First-principles data

Within DFT (PBEsol), Nb2CSi (Imm2) (remark: doubtful: the cells may differ in a second way, such as a distortion that only some of them made, so their differences needn't come from the stated change) is found to have a DOS within ~0.2 eV of E_F of 0.388 states/eV per atom, a Fermi velocity averaged over the Fermi surface of 2.692 10⁵ m/s, an isotropically averaged Drude plasma energy of 2.352 eV and a mean ρ_0 × λ over crystal directions of 23.79 10⁻¹⁶ Ω m².

TaMo5 (P4/mmm) was studied in r2SCAN meta-GGA, where its DOS within ~0.2 eV of E_F equals 0.522 states/eV per atom, its isotropically averaged Drude plasma energy equals 7.250 eV, its ω_p (basal plane) equals 7.375 eV, its c-axis unscreened plasma energy equals 6.994 eV, its mean ρ_0 × λ over crystal directions equals 8.007 10⁻¹⁶ Ω m² and its in-plane ρλ product equals 7.955 10⁻¹⁶ Ω m².

Within DFT (PBEsol), ordered Zr0.25Ti0.75Au (P4mm) is found to have a DOS within ~0.2 eV of E_F of 0.541 states/eV per atom, a G_H of 68.93 GPa, a Hill-averaged Young's modulus of 180.2 GPa, a C11 of 277.1 GPa, a C12 of 60.83 GPa and a C13 of 125.8 GPa.

Ni2PdIn (P4/mmm) was studied in LDA+SOC, where its DOS within ~0.2 eV of E_F equals 1.154 states/eV per atom, its maximum site-projected spin moment equals 0.223 μB and its maximum absolute m_orb over all atomic sites equals 0.023 μB.

Within HSE12s, MgSnTe2 (R-3m) (at p = 2 GPa) is found to have a DOS within ~0.2 eV of E_F of 0.018 states/eV per atom.

Within HSE06 hybrid DFT, TiCuGaAl (Pmmm) is found to have a DOS within ~0.2 eV of E_F of 0.315 states/eV per atom, a Fermi velocity averaged over the Fermi surface of 6.181 10⁵ m/s, a G_H of 77.43 GPa, a Hill-averaged Young's modulus of 192.3 GPa, a Voigt-Reuss-Hill Poisson ratio ν_VRH of 0.242 and a longitudinal sound speed in the polycrystalline material of 6.175 km s⁻¹.

LaCuSi (P63/mmc) was studied in r2SCAN meta-GGA, where its DOS within ~0.2 eV of E_F equals 0.407 states/eV per atom.

Within r²SCAN-L, Hf2Ti2O (P-3m1) is found to have a DOS within ~0.2 eV of E_F of 0.806 states/eV per atom.

L10 AuCu (P4/mmm) was studied in HSE06 hybrid DFT, where its DOS within ~0.2 eV of E_F equals 0.188 states/eV per atom.

WHfS3Se (P3m1) was studied in MS2, where its DOS within ~0.2 eV of E_F equals 0.248 states/eV per atom.

Within DFT (PBEsol), In (R-3m) is found to have a DOS within ~0.2 eV of E_F of 0.517 states/eV per atom, an isotropically averaged Drude plasma energy of 9.798 eV, an ω_p (basal plane) of 9.520 eV, a c-axis unscreened plasma energy of 10.33 eV, a mean ρ_0 × λ over crystal directions of 7.457 10⁻¹⁶ Ω m² and an in-plane ρλ product of 7.864 10⁻¹⁶ Ω m². When In (I4/mmm) is measured, the plasma energy is 10.9 eV (unrestricted Drude plus two-Lorentz fit).

NiZn3 (I4/mmm) was studied in HSE06 hybrid DFT, where its DOS within ~0.2 eV of E_F equals 0.202 states/eV per atom and its Fermi velocity averaged over the Fermi surface equals 10.49 10⁵ m/s.

Within r²SCAN+SOC, Ga4NAs3 (Pmm2) is found to have a DOS within ~0.2 eV of E_F of 0.018 states/eV per atom.

Within optB88-vdW+U, Sr6AlFeO2 (Fm-3m) (ε_[111] = -1.5%, uniaxial) is found to have a DOS within ~0.2 eV of E_F of 1.213 states/eV per atom, a spin polarization near E_F of -62.24 % and a maximum site-projected spin moment of 3.551 μB.

CaPdGa6 (P4/mmm) (keeping the CaPdAl6 lattice) was studied in HSE06 hybrid DFT, where its DOS within ~0.2 eV of E_F equals 0.251 states/eV per atom.

YNiGa (P-6m2) was studied in AM05, where its DOS within ~0.2 eV of E_F equals 0.783 states/eV per atom and its Fermi velocity averaged over the Fermi surface equals 4.252 10⁵ m/s.

Ba2CuZn (R3m) was studied in r2SCAN meta-GGA, where its DOS within ~0.2 eV of E_F equals 0.862 states/eV per atom, its Fermi velocity averaged over the Fermi surface equals 3.753 10⁵ m/s, its isotropically averaged Drude plasma energy equals 3.496 eV, its ω_p (basal plane) equals 3.712 eV, its c-axis unscreened plasma energy equals 3.021 eV and its mean ρ_0 × λ over crystal directions equals 18.97 10⁻¹⁶ Ω m².

GeSiC (Imm2) (ε_[100] = +1.5%, uniaxial) was studied in DFT (PBEsol), where its DOS within ~0.2 eV of E_F equals 0.072 states/eV per atom, its E_strain equals 1.357 meV atom⁻¹ and its σ (uniaxial, tension positive) equals 2.721 GPa.

Within DFT (PBEsol), Cu3Sn (P6_3/mmc) (applied [1-100]–[11-20] shear of +0.75%) (remark: doubtful) is found to have a DOS within ~0.2 eV of E_F of 0.288 states/eV per atom.

IrCuAl6 (P4/mmm) was studied in DFT (PBEsol), where its DOS within ~0.2 eV of E_F equals 0.375 states/eV per atom.

α-Ta2C was studied in r2SCAN meta-GGA, where its DOS within ~0.2 eV of E_F equals 0.232 states/eV per atom.

Within r²SCAN+rVV10, ScCuGe (P-62m) is found to have a DOS within ~0.2 eV of E_F of 0.151 states/eV per atom.

Within TM, ZrNbMoIr (F-43m) is found to have a DOS within ~0.2 eV of E_F of 0.429 states/eV per atom and a Fermi velocity averaged over the Fermi surface of 3.638 10⁵ m/s.

Ni2AuIn (P4/mmm) was studied in WC (remark: doubtful: the average over energy may be far from the value at the Fermi level itself, and can even change the other way), where its DOS within ~0.2 eV of E_F equals 0.357 states/eV per atom.

Within MVS, MnFe2Si (Fm-3m) (-1.6% biaxial strain in the (110) plane) is found to have a DOS within ~0.2 eV of E_F of 0.918 states/eV per atom, a Fermi velocity averaged over the Fermi surface of 3.116 10⁵ m/s, a spin polarization near E_F of -33.33 % and a maximum site-projected spin moment of 2.544 μB.

MgAuAl4 (C2/m) was studied in DFT (PBEsol), where its DOS within ~0.2 eV of E_F equals 0.365 states/eV per atom, its G_H equals 19.44 GPa, its Hill-averaged Young's modulus equals 54.17 GPa, its Voigt-Reuss-Hill Poisson ratio ν_VRH equals 0.393, its longitudinal sound speed in the polycrystalline material equals 4.519 km s⁻¹ and its speed of sound (shear waves, polycrystal) equals 1.895 km s⁻¹.

ZnVN2 (R-3m) (keeping the MgVN2 lattice) was studied in HSE06 hybrid DFT, where its DOS within ~0.2 eV of E_F equals 0.470 states/eV per atom and its Fermi velocity averaged over the Fermi surface equals 3.864 10⁵ m/s.

Within DFT (PBEsol), FePt2Cu (P4/mmm) is found to have a DOS within ~0.2 eV of E_F of 0.629 states/eV per atom, a Fermi velocity averaged over the Fermi surface of 5.126 10⁵ m/s, a spin polarization near E_F of -19.08 % and a maximum site-projected spin moment of 2.942 μB.

Within HSE06 hybrid DFT, In2N (R-3m) is found to have a DOS within ~0.2 eV of E_F of 0.225 states/eV per atom.

SrYRu2Ge2 (P4mm) (keeping the SrCaRu2Ge2 lattice) was studied in LAK, where its DOS within ~0.2 eV of E_F equals 0.616 states/eV per atom.

VMn3 (Pm-3m) was studied in GW (G0W0 from PBE), where its DOS within ~0.2 eV of E_F equals 1.410 states/eV per atom and its Fermi velocity averaged over the Fermi surface equals 3.314 10⁵ m/s.

SbTe3 (P4/mmm) was studied in r2SCAN meta-GGA (remark: doubtful), where its DOS within ~0.2 eV of E_F equals 0.525 states/eV per atom and its Fermi velocity averaged over the Fermi surface equals 12.29 10⁵ m/s.